Crystal	Space group	Case	Method	Remark	Result	experiment
ZrSe3	P21/m	-	vdW-DF-cx	-	step in the vacuum level across a free layer 0.00 eV	-
tetragonal Sr₂GaTaO₆	I4/m	-	the study of doping limits (r²SCAN, against HSE06's band edges)	-	n-type doping limit below the conduction-band bottom 1.50 eV; p-type doping limit above the valence-band top 1.57 eV	-
orthorhombic CaAu₃Sn₂	Pnma	(010) surface plane	r2SCAN meta-GGA	perhaps lowered by a distortion	surface energy 0.65 J/m2	-
Ta4BeAl	P4/mcc	-	r²SCAN+rVV10	-	elongation of the equilibrium shape 1.03; flatness of the equilibrium shape 1; share of the equilibrium shape on its main form of face 35 %; mean surface energy of the equilibrium shape 3.15 J/m²; formation energy of a 5 nm particle 0.146 eV per atom; sphericity of the equilibrium shape 0.98	-
α-AgSbS₂	C2/c	-	HSE06 hybrid DFT	-	calculated band gap 1.99 eV	band gap 1.7 eV (miargyrite)
trigonal Si₂Te₃	P3̄1m	(101̄2) surface plane	r²SCAN+rVV10	-	work function 4.44 eV	-
monoclinic Ca₇Sn₁₆NbO₃₂	Cm	-	r²SCANh	the magnetic order is undecided	magnetic moment 0.05 μB/atom	-
hexagonal Ta₂MnFe₃	P6₃/mmc	-	r2SCAN meta-GGA	-	energy of the cheapest swap of two unlike atoms 0.08 eV	-
tetragonal SrAu₂O₄	I4₁/a	-	r²SCAN+U	-	volume 14.0 Å³/atom	volume 13.88 Å³/atom (diffraction)
HfTiCN	R3m	-	r2SCAN meta-GGA	-	density 9.55 g/cm³; energy above competing phases 53 meV/atom; cohesive energy 7.35 eV/atom; states at Fermi level 0.30 per eV per atom	-
Ag2InGaO4	P-3m1	-	HSE06 hybrid DFT	-	calculated least direct gap 2.76 eV; calculated band gap with spin-orbit coupling 1.75 eV; density 7.19 g/cm³; energy above competing phases 48 meV/atom	-
tetragonal Ru₂Ge₃	-	-	r2SCAN meta-GGA	-	density 9.14 g/cm³; energy above competing phases 6 meV/atom; cohesive energy 5.17 eV/atom	Ru2Ge3 (orthorhombic, Pbcn): density 9.23 g/cm³